Calculated properties

crystal	symmetry	system	functional	remark	result	expt.
TiHfPb2O6	Imm2	-	MACE-MPA-0 (machine-learned potential)	-	minimum optical phonon frequency ω_min at the Γ point (imaginary modes negative) 38.46 1/cm	-
Na2MoO4 (sodium molybdate)	Cmcm	lattice parameters set to Na2CrO4 values	r²SCAN	-	minimum optical phonon frequency ω_min at the Γ point (imaginary modes negative) -49.47 1/cm	-
Mo4S7Se	Pm	biaxially strained by -4.5% in the (001) plane	GW (G0W0@PBE)	-	computed energy gap 1.23 eV	-
CdZnAs4	F222	-	HSE	-	computed energy gap 0.91 eV	-
Ni3PtSi4	Cmc2_1	-	GGA-PBE	-	a 6.816 angstrom; cell parameter along the b axis 11.53 angstrom; c lattice constant 5.317 angstrom; D_calc 7.685 g/cc; nearest-neighbor distance averaged over all atoms 2.323 angstrom; distance from nickel to the closest atom in its first coordination shell 2.306 angstrom	-
CdZnSSe	P3m1	-2.4% biaxial strain in the (0001) plane	SevenNet-0 (machine-learned potential)	without LO-TO splitting	highest optical phonon frequency at Γ 271 1/cm	-
B2 RuAl	Pm-3m	-	GGA-PBE	-	volume 13.6 A^3/atom	volume = 13.39 Å³/atom (diffraction)
HfZrO4 (HZO)	P4/mmm	external pressure of 4 GPa	GGA-PBE	doubtful	CBM effective mass 0.86 mₑ	-
Ti3NbN4	Pm-3m	-	GGA-PBE	-	a 4.299 angstrom; D_calc 6.113 g/cc; nearest-neighbor distance averaged over all atoms 2.150 angstrom	-
Si2CGe	P3m1	-	PET-OMat-S (machine-learned potential)	-	volume 15.3 A^3/atom	-
NiCoRu	P3m1	-	WC	-	magnetic moment 0.54 μ_B/atom	-
Be5S4Se	I-4m2	-	PET-OMAD-S (machine-learned potential)	-	B0 89 GPa	-
Sc3Zn2CdGa3O12	Cm	-	GGA-PBEsol	-	distance from zinc to the closest atom in its first coordination shell 1.940 angstrom; longest Zn–neighbour distance in the first coordination sphere 1.978 angstrom	-
Fe2PbO4	Cc	-	GGA-PBE	-	a 5.382 angstrom; cell parameter along the b axis 9.458 angstrom; c lattice constant 8.786 angstrom; D_calc 5.686 g/cc; nearest-neighbor distance averaged over all atoms 1.925 angstrom; lattice parameter β (conventional cell) 90.00 °	-
TiZrHfN3	P3m1	-	r²SCAN	-	volume 11.1 A^3/atom	-
Fe3CrZr2	Amm2	-	GGA-PBE	-	largest on-site spin moment 1.870 Bohr magnetons	-
GaCuSiO4	Cc	biaxially strained by +3% in the (001) plane	GGA-PBE	-	CBM effective mass 1.47 mₑ	-
MnAuK2Cl6	P-3m1	-	MACE-MPA-0 (machine-learned potential)	-	volume 27.9 A^3/atom	-
CdH2O2	P-3m1	-	HSE06@PBE	-	computed energy gap 3.30 eV	CdH2O2 (P-3m1): band gap = 4.45 eV (nanostructure, 40 nm, optical absorption)
GaAl2B2N5	R3m	-1.2% uniaxial strain along [0001]	SevenNet-l3i5 (machine-learned potential)	-	volume 8.9 A^3/atom	-
MnCuSrF6	P-31c	-	r²SCAN	-	computed band gap on the k-point mesh, which may exceed the true gap (0 if below 0.1 eV) 0.00 eV	-
AlAuNa2Cl6	P4/mmm	-	LDA	-	formation enthalpy -1.31 eV per atom	-
ZnCd2MgS4	P3m1	-	GGA-PBEsol	-	static dielectric constant ε0 8.8	-
AlGa2Sb3	Pm	[001] axis strained uniaxially by +1%	r²SCAN	-	a 7.514 angstrom; cell parameter along the b axis 4.346 angstrom; c lattice constant 10.76 angstrom; D_calc 5.027 g/cc; nearest-neighbor distance averaged over all atoms 2.664 angstrom; distance from antimony to the closest atom in its first coordination shell 2.661 angstrom	-
Bi2LaCaO6	Fm-3m	-	GGA-PBE	-	formation enthalpy -1.59 eV per atom	-
In2AlSb3	P3m1	-	PBE0	-	computed energy gap 1.76 eV	-
Zn6AgAu	R-3m	-	GGA-PBE	-	volume 15.6 A^3/atom	-
Zn3CdO4	Cm	-	r²SCAN+D3(BJ)	doubtful: it includes the strain energy of another functional's geometry	formation enthalpy -1.51 eV per atom	-
SnSi2C3	Cm	-1.5% biaxial strain in the (001) plane	PET-OMat-S (machine-learned potential)	-	volume 12.0 A^3/atom	-
cubic SRO	Pm-3m	external pressure of 7.5 GPa	HSE	-	magnetic moment 0.40 μ_B/atom	SrRuO3 (orthorhombic distorted perovskite (GdFeO3 type), Pnma) at ambient pressure: saturation moment per atom = 0.28 μB (high-field magnetization)
HfN	P63/mmc	started as NiAs type	WC	doubtful	mean Fermi velocity ⟨vF⟩ 5.521 10⁵ m/s	-
Ga2AsSb	P3m1	-	GGA-PBE	-	volume 27.2 A^3/atom	-